Q: What does mBEEF give for Hf$_2$AsP(11$\bar{2}$0) (space group R3m) (10.9 Å thick film) (remark: doubtful: it includes the strain energy of another functional's geometry)?
A: The surface energy is 1.70 J/m2.

Task: estimate the HSE06 result for CdSn$_4$Se$_5$(100) (space group I4/m) (14.0 Å thick film) (remark: doubtful: it includes the strain energy of another functional's geometry).
Answer: surface energy 0.21 J/m2

Task: estimate the PBEsol result for W$_3$Mo$_5$N$_4$ (space group Pmm2).
Answer: density of states within about 0.4 eV of the Fermi level 0.633 states/eV per atom

Task: estimate the r²SCAN-L result for iodine incorporated on the tellurium sublattice in HfSTe (space group P$\bar{3}$m1) (substituted fraction x = 1/8) (remark: doubtful: it includes the strain energy of another functional's geometry).
Answer: substitution energy -0.07 eV

Q: What does r2SCAN give for HfMn$_4$P$_2$(001) (space group P4$_2$/mnm) (9.0 Å thick film)?
A: The surface energy is 2.90 J/m2.

Q: What does HSE06 give for Sr$_2$Nb$_2$O$_7$(110) (space group C2/m) (5.6 Å thick film)?
A: The mean distance to the nearest neighbour is 1.938 Å, the distance between the film's outermost nuclei is 4.606 Å and the shortest distance between two atoms is 1.806 Å.

Q: What does MACE-MPA-0 (machine-learned potential) give for sodium incorporated on the magnesium sublattice (site 1 of 3) in modified spinel Mg$_2$SiO$_4$ (substituted fraction x = 1/8)?
A: The substitution energy is 3.27 eV.

Q: What does r2SCAN give for a neutral tantalum monovacancy (site 2 of 7) in Ta$_7$NbN$_4$ (space group P3m1) (48 atoms per supercell, pure elements as reference)?
A: The defect formation energy is 2.59 eV.

Q: What does PET-OMat-S (machine-learned potential) give for SrLa$_3$Zn$_2$ (space group P4/mmm)?
A: The shear modulus (Hill average) is 16.88 GPa, the Young's modulus (Hill average) is 41.83 GPa, the elastic constant C11 is 51.51 GPa, the elastic constant C12 is 21.39 GPa, the elastic constant C13 is 17.09 GPa and the elastic constant C33 is 33.36 GPa.

Q: What does HSE12s give for HfNb$_2$Sn(010) (space group P2$_1$/m) (3.6 Å thick film)?
A: The work function is 3.55 eV.

Task: estimate the SevenNet-l3i5 (machine-learned potential) result for Y4CSn2 (space group I4/mmm).
Answer: volume 26.4 Å³/atom

Task: estimate the PET-OMAD-S (machine-learned potential) result for Cu$_4$ZnHgGe$_2$S$_2$Se$_6$ (space group Cm).
Answer: transverse speed of sound in a polycrystal 2.013 km/s and elastic Debye temperature 243.2 K

Q: What does BEEF-vdW give for neutral interstitial carbon in VPd$_6$Sb (space group P4/mmm) (periodic cell with 32 atoms)?
A: The density of states within about 0.4 eV of the Fermi level is 0.758 states/eV per atom, the spin polarisation near the Fermi level is 36.27 %, the net spin moment of the cell is 5.713 μB and the largest spin moment on one atom is 1.636 μB.

Q: What does PBEsol+DMFT give for nitrogen incorporated on the oxygen sublattice (site 1 of 2) in Ba$_2$SrFeO$_6$ (space group I4/m) (substituted fraction x = 1/24)?
A: The largest lasting moment of a d shell in the paramagnet is 2.753 μB and the largest instantaneous moment of a d shell is 3.036 μB.

Task: estimate the HSE06 result for a thin (001)-oriented layer of Nb$_2$W (~10 Å thick).
Answer: calculated band gap 0.00 eV

Q: What does HSE06 give for a neutral indium interstitial in In$_2$Te (space group P$\bar{3}$m1) (periodic cell with 54 atoms) (remark: doubtful)?
A: The density of states within about 0.4 eV of the Fermi level is 0.260 states/eV per atom.

Q: What does r²SCAN+D3(BJ)-ATM give for tin incorporated on the aluminum sublattice in SrGa$_2$Al (space group Pnma) (substituted fraction x = 1/8)?
A: The density of states within about 0.4 eV of the Fermi level is 0.259 states/eV per atom.

Task: estimate the PET-MAD-S 1.6 (machine-learned potential) result for K3AgF4 (space group P63/mmc).
Answer: energy of formation -2.46 eV/atom

Task: estimate the PBEsol result for the (010) surface of HfCo6Ga5 (space group Cmmm) (12.2 Å film).
Answer: surface energy 1.69 J/m2

Task: estimate the PBEsol result for CdZn$_3$SeS$_2$Te (space group Imm2).
Answer: mean electron mass 0.11 m_e

Task: estimate the LDA result for TiV$_2$Mn(100) (space group Immm) (4.4 Å thick film) (remark: doubtful: it includes the strain energy of another functional's geometry).
Answer: surface energy 2.95 J/m2

Q: What does PBEsol give for In$_3$Ga$_4$AlAs$_8$ (space group Amm2)?
A: The calculated gap between filled and empty levels is 0.116 eV.

Q: What does SevenNet-0 (machine-learned potential) give for Pt$_2$Pd(110) (space group I4/mmm) (9.8 Å thick film)?
A: The surface energy is 1.56 J/m2.

Task: estimate the PBEsol result for BaCuBiTe$_3$ (space group P2$_1$/m).
Answer: mean electron mass 0.21 m_e

Q: What does BLYP give for a neutral Ag vacancy in Sr3Ag2Ga7 (space group C2/m) (36-atom cell)?
A: The density of states within about 0.4 eV of the Fermi level is 0.403 states/eV per atom.

Task: estimate the HSE06 result for KAgO$_2$ (space group P2/m) (remark: doubtful: the step to a band edge, which was taken from another method's bands, may not hold here).
Answer: calculated band gap 2.14 eV

Q: What does r2SCAN give for the (100) surface of LaAu2In2 (space group I4/mmm) (4.4 Å film)?
A: The density of states within about 0.2 eV of the Fermi level is 1.086 states/eV per atom.

Task: estimate the MS1 result for VOF (space group Pnma).
Answer: largest spin moment on one atom 1.908 μB

Q: What does TASK give for Pb$_4$SnSSe$_4$(11$\bar{2}$0) (space group R3m) (8.5 Å thick film)?
A: The electron affinity is 2.58 eV.

Q: What does r2SCAN give for strontium incorporated on the barium sublattice in BaCuP$_2$O$_7$ (space group P$\bar{1}$) (substituted fraction x = 1/4)?
A: The net spin moment of the cell is 4 μB and the largest spin moment on one atom is 0.734 μB.

Q: What does SCAN+rVV10 give for a neutral Ag-on-Se antisite in Pd2AgSe4 (space group Fd-3m) (56-atom cell)?
A: The density of states within about 0.4 eV of the Fermi level is 0.471 states/eV per atom.

Task: estimate the HSE06 result for GdNbO$_4$(001) (space group P2/c) (10.6 Å thick film).
Answer: calculated band gap 5.07 eV
Experimentally, bulk GdNbO4 (monoclinic fergusonite, C2/c) has a band gap of 4.93 eV (powder, UV-vis diffuse reflectance).